Computed values

formula & space group & case & theory & remark & result & measured \\
\hline
tetragonal ZnIn2PbAs4 & I-42m & - & SG4 & - & bulk modulus K 56 GPa & - \\
monoclinic MgZn5STe3Se2 & Pm & - & PBEsol & - & calculated minimum direct band gap 1.000 eV & - \\
monoclinic Sr2BiSbO6 & C2/m & - & WC & - & electron band mass 0.44 mₑ & - \\
cubic MgHf3C & Pm-3m & - & MS-PBEl & - & average volume per atom 18 A^3/atom & - \\
rhombohedral ordered CoSbSe0.25S0.75 & R3 & - & HSE06 & - & average volume per atom 17 A^3/atom & - \\
cubic Pt7Cu & Fm-3m & +3% equibiaxial strain in (001) & HSE06 & - & density of states within about 0.2 eV of the Fermi energy 0.678 states/eV per atom & - \\
tetragonal ordered Cd0.25Zn0.75O & P-4m2 & -2.25% equibiaxial strain in (001) & PBEsol & doubtful: the gap is so narrow that the bands may be crossed or inverted & calculated VBM–CBM gap 0.1 eV & Cd0.25Zn0.75O (alloy, P63mc): band gap = 2.46 eV (film, near-band-edge luminescence) \\
HgGaBr4 & P-1 & - & HSE06+D3 & - & average volume per atom 34 A^3/atom & - \\
monoclinic ordered PbSe0.75Te0.25 & P2/c & - & PBEsol & - & relative energy E_rel (reference: Imm2 ordering) -10.04 meV atom⁻¹ & - \\
monoclinic BaSrPt2Ga3 & Cm & - & HSE06 & - & calculated VBM–CBM gap 0.0 eV & - \\
Pd8Si2Bi & C2/m & - & rev-vdW-DF2 & - & calculated VBM–CBM gap 0.0 eV & - \\
tetragonal KIn3P2Te2 & P-4m2 & - & PBEsol & - & average volume per atom 33 A^3/atom & - \\